| Compound | Symmetry | Case | Functional | Result | experimental value |
|---|---|---|---|---|---|
| Li3MgNi4O8 | R-3m | - | PBE+U | lattice constant a 5.861 Å; lattice constant c 14.39 Å | - |
| GeHfO7Y2 | Cm | uniaxial strain ∥ [010]: +1.6% | PBEsol | lattice constant a 6.831 Å; lattice constant b 9.407 Å; lattice constant c 5.247 Å; density 5.443 g/cm³; mean distance to the nearest neighbour 1.908 Å; shortest distance from Ge to its first shell of neighbours 1.747 Å | - |
| Zr2PtNiSi4 | Pm | -1% biaxial strain in the (001) plane | PBE | lattice constant a 5.253 Å; lattice constant b 3.936 Å; lattice constant c 5.856 Å; density 7.524 g/cm³; mean distance to the nearest neighbour 2.521 Å; shortest distance from Ni to its first shell of neighbours 2.409 Å | - |
| Cs3Gd2Cl6Br3 | R-3c | - | PBE+U | lattice constant a 13.63 Å; lattice constant c 19.36 Å | - |
| CRe2SiY | Cmcm | biaxially strained by +2% in the (001) plane | PBE | lattice constant a 4.025 Å; lattice constant b 11.11 Å; lattice constant c 7.139 Å; density 10.43 g/cm³; mean distance to the nearest neighbour 2.217 Å; shortest distance from Re to its first shell of neighbours 1.957 Å | - |
| CsLuCl4 | R-3m | - | PBEsol | lattice constant a 4.823 Å; lattice constant c 26.31 Å; density 4.228 g/cm³; mean distance to the nearest neighbour 2.767 Å | - |
| Ga2S2Se | Imm2 | biaxially strained by +1.2% in the (100) plane | PBE | lattice constant a 3.744 Å; lattice constant b 11.77 Å; lattice constant c 5.563 Å; density 3.828 g/cm³; mean distance to the nearest neighbour 2.370 Å; shortest distance from Ga to its first shell of neighbours 2.369 Å | - |
| OSb2Se2 | P4/nmm | - | PBE+D3(BJ) | lattice constant a 3.939 Å; lattice constant c 14.04 Å; density 6.361 g/cm³; mean distance to the nearest neighbour 2.512 Å | - |
| ordered Ga0.4Al0.6P0.4As0.6 | Imm2 | biaxially strained by -3% in the (100) plane | PBE | lattice constant a 4.068 Å; lattice constant b 19.35 Å; lattice constant c 5.473 Å; density 3.909 g/cm³; mean distance to the nearest neighbour 2.380 Å; shortest distance from As to its first shell of neighbours 2.424 Å | - |
| TiO2-II | Pbcn | - | PBE | lattice constant a 4.583 Å; lattice constant b 5.575 Å; lattice constant c 4.931 Å; density 4.211 g/cm³; mean distance to the nearest neighbour 1.880 Å | a = 4.531, b = 5.501, c = 4.906 Å (powder, on the paper's own axes), density 4.37 g/cm³ (srilankite) |
| AsCd2Cl | R3m | - | PBEsol | lattice constant a 4.416 Å; lattice constant c 20.45 Å; density 4.836 g/cm³; mean distance to the nearest neighbour 2.596 Å | - |
| ordered Ca0.5Sr0.5SnO3 | P4/mmm | at 6 GPa | PBEsol | lattice constant a 3.993 Å; lattice constant c 7.984 Å; density 6.016 g/cm³; mean distance to the nearest neighbour 2.157 Å; shortest distance from Sr to its first shell of neighbours 2.823 Å; longest distance from Sr to its first shell of neighbours 2.847 Å | - |
| B3Fe2Ni | Cmcm | biaxially strained by -3% in the (001) plane | PBE | lattice constant a 2.780 Å; lattice constant b 7.091 Å; lattice constant c 9.385 Å; density 7.283 g/cm³; mean distance to the nearest neighbour 1.942 Å; shortest distance from B to its first shell of neighbours 1.821 Å | - |
| BP (boron phosphide) | P6_3/mmc | - | rev-vdW-DF2 | lattice constant a 3.210 Å; lattice constant c 7.097 Å; density 2.191 g/cm³; mean distance to the nearest neighbour 1.853 Å | BP (cubic, F-43m): density 2.97 g/cm³ (theoretical density) |
| EuFeO6Ti2 | Fm-3m | at 12 GPa | PBEsol | lattice constant a 7.532 Å; density 6.210 g/cm³; mean distance to the nearest neighbour 2.039 Å; mean distance from the Fe site to its 12 nearest neighbours 2.663 Å | - |
| Co2Pt2PdNi | C2/m | at 1.5 GPa | PBE | lattice constant a 8.262 Å; lattice constant b 3.805 Å; lattice constant c 5.289 Å; density 14.03 g/cm³; mean distance to the nearest neighbour 2.625 Å; shortest distance from Ni to its first shell of neighbours 2.641 Å | - |
| HfO6SnSr2 | P4/mmm | - | PBE | lattice constant a 5.820 Å; lattice constant c 4.140 Å; density 6.731 g/cm³; mean distance to the nearest neighbour 2.230 Å | - |
| ordered In0.5Ga0.25Al0.25N | P3m1 | at 12 GPa | PBE | lattice constant a 3.281 Å; lattice constant c 10.85 Å; density 6.277 g/cm³; mean distance to the nearest neighbour 1.948 Å; shortest distance from Al to its first shell of neighbours 1.838 Å; longest distance from Al to its first shell of neighbours 1.965 Å | - |
| Ca2O6PSb | Fm-3m | - | PBE | lattice constant a 7.865 Å; density 4.491 g/cm³; mean distance to the nearest neighbour 1.991 Å; shortest distance from Sb to its first shell of neighbours 2.199 Å; longest distance from Sb to its first shell of neighbours 2.199 Å | - |
| Ge2Pt3 | Cmcm | - | PBEsol | lattice constant a 3.457 Å; lattice constant b 12.17 Å; lattice constant c 7.597 Å; density 15.18 g/cm³; mean distance to the nearest neighbour 2.558 Å; shortest distance from Pt to its first shell of neighbours 2.546 Å | - |
| colquiriite-type CaF6LiV | P-31c | - | PBE+U | lattice constant a 5.223 Å; lattice constant c 9.906 Å | a = 5.131, c = 9.78 Å (LiCaAlF6 type) |
| ordered W0.5Mo0.5O3 | P4cc | - | PBEsol | lattice constant a 5.200 Å; lattice constant c 7.974 Å; density 5.789 g/cm³; mean distance to the nearest neighbour 1.812 Å; longest distance from W to its first shell of neighbours 1.896 Å | - |
| HgPb4Rh | I422 | - | r2SCAN | lattice constant a 7.294 Å; lattice constant c 5.740 Å; density 12.31 g/cm³; mean distance to the nearest neighbour 3.023 Å; shortest distance from Rh to its first shell of neighbours 2.870 Å; longest distance from Rh to its first shell of neighbours 3.100 Å | - |
| A-type lutetium oxide | - | uniaxial strain ∥ [0001]: -0.8% | PBE | lattice constant a 3.572 Å; lattice constant c 5.717 Å; density 10.46 g/cm³; mean distance to the nearest neighbour 2.218 Å; shortest distance from Lu to its first shell of neighbours 2.145 Å; longest distance from Lu to its first shell of neighbours 2.510 Å | unstrained Lu2O3 (Ia-3): density 9.41 g/cm³ |
| B2NP | Cm | uniaxial strain ∥ [001]: -1.2% | PBE+D3(BJ) | lattice constant a 5.737 Å; lattice constant b 2.748 Å; lattice constant c 4.895 Å; density 2.911 g/cm³; mean distance to the nearest neighbour 1.608 Å; shortest distance from N to its first shell of neighbours 1.509 Å | - |
| C2Mn5 | C2/c | - | PBEsol | lattice constant a 11.44 Å; lattice constant b 4.437 Å; lattice constant c 4.883 Å; density 8.073 g/cm³; mean distance to the nearest neighbour 1.955 Å; β of the conventional cell 97.39 ° | a = 11.672, b = 4.586, c = 5.097 Å (298 K, neutron powder diffraction, on the paper's own axes), density 7.36 g/cm³ (X-ray) |
| ordered Ga0.75Al0.25P0.5Sb0.5 | Amm2 | - | PBE | lattice constant a 4.140 Å; lattice constant b 8.274 Å; lattice constant c 11.77 Å; density 4.463 g/cm³; mean distance to the nearest neighbour 2.493 Å | - |
| O5SbTa | I4mm | at 20 GPa | PBE | lattice constant a 5.281 Å; lattice constant c 7.959 Å; density 5.726 g/cm³; mean distance to the nearest neighbour 1.833 Å; shortest distance from Ta to its first shell of neighbours 1.768 Å; longest distance from Ta to its first shell of neighbours 1.892 Å | - |
| AgCo2Ni | F-43m | at 10 GPa | PBE | lattice constant a 5.784 Å; density 9.764 g/cm³; mean distance to the nearest neighbour 2.504 Å; mean distance from the Co site to its 8 nearest neighbours 2.504 Å | - |
| MoN2Ti | P6_3/mmc | - | PBE | lattice constant a 2.862 Å; lattice constant c 11.17 Å; density 7.200 g/cm³; mean distance to the nearest neighbour 2.154 Å; shortest distance from N to its first shell of neighbours 2.145 Å; longest distance from N to its first shell of neighbours 2.182 Å | - |
| spinel tin nitride | Fd-3m | - | r2SCAN | lattice constant a 9.046 Å; density 7.396 g/cm³; mean distance to the nearest neighbour 2.123 Å; shortest distance from N to its first shell of neighbours 2.099 Å; longest distance from N to its first shell of neighbours 2.184 Å | a = 9.037 Å (γ, spinel), density 7.42 g/cm³ (γ, spinel) |
| SnGeSe4 | P-3m1 | - | r2SCAN+rVV10 | lattice constant a 3.717 Å; lattice constant c 12.38 Å; density 5.686 g/cm³; mean distance to the nearest neighbour 2.641 Å | - |